DFT results

monoclinic Nb7 Ta2 (C2/m, #12), +2% biaxial strain parallel to (100); DFT-PBEsol; volume per atom 17.7 Å3/atom
cubic Mg1 Y3 (Pm-3m, #221); OFR2; volume per atom 29.5 Å3/atom
monoclinic Br2 Ca1 H4 O2 (C2/m, #12); DFT-PBEsol; volume per atom 18.6 Å3/atom
tetragonal Ag1 N1 Ru1 Sr2 (P4/mmm, #123); r²SCAN+SOC; volume per atom 22.3 Å3/atom
orthorhombic Ge1 Si2 (Imma, #74), -2% biaxial strain parallel to (001); Tersoff (force field); volume per atom 20.4 Å3/atom
tetragonal La1 P2 Y1 (P4/mmm, #123); PET-MAD-S 1.6 (machine-learned potential); volume per atom 25.4 Å3/atom
rhombohedral ordered Ge0.375Si0.625 (R3m, #160); MS-PBEl; volume per atom 21.1 Å3/atom
trigonal S3 Se3 Sn2 Zr1 (P3m1, #156), under 2 GPa; optB88-vdW; volume per atom 23.8 Å3/atom
cubic As1 Nb1 Os1 (F-43m, #216); TPSSh; volume per atom 17.7 Å3/atom
orthorhombic Ag1 Zn3 (Cmmm, #65); N12; volume per atom 15.1 Å3/atom
tetragonal Ba1 Ni2 P2 (I4/mmm, #139), under 3 GPa; r²SCAN+SOC; volume per atom 17.7 Å3/atom
Hg3ZnTe4 (Amm2), at 2 GPa; MS2; volume per atom 31.3 Å3/atom
monoclinic N2 Sr3 (C2/m, #12); hybrid DFT (HSE06); volume per atom 21.2 Å3/atom
monoclinic Ag1 S6 Sb3 (C2/m, #12); DFT-PBEsol; volume per atom 21.8 Å3/atom
Fe6Ni3SiGe2 (Imm2); PET-OMat-S (machine-learned potential); volume per atom 11.7 Å3/atom
hexagonal Nb1 Se1 (P-6m2, #187); DFT-PBEsol; volume per atom 17.3 Å3/atom
tetragonal Au1 Ba1 Cu1 Ge2 (I-4m2, #119); LAK; volume per atom 22.7 Å3/atom
chalcopyrite CuGaTe2 (I-42d), +3% uniaxial strain along [110]; DFT (r2SCAN); volume per atom 27.7 Å3/atom
tetragonal Au1 Nb3 (P4/mmm, #123); DFT-PBEsol; volume per atom 17.3 Å3/atom; vs observed: Au1 Nb3 (Pm-3n): volume 17.66 Å³/atom (diffraction)
trigonal Hf2 Se3 Te3 Ti1 (P3m1, #156), under 1.5 GPa; rev-vdW-DF2; volume per atom 25.9 Å3/atom
orthorhombic Cu2 In1 (Cmcm, #63), +0.5% biaxial strain parallel to (001); CHGNet 0.3.0 (machine-learned potential); volume per atom 15.8 Å3/atom
Mg2SnSiN4 (I-42m), at 8 GPa; r²SCAN+D3(BJ); volume per atom 11.4 Å3/atom
hexagonal Ga1 K1 Sn1 (P63/mmc, #194); PET-MAD-S 1.6+D3(BJ) (machine-learned potential); volume per atom 31.7 Å3/atom
AlSn3C3N (Pm); HISS; volume per atom 14.3 Å3/atom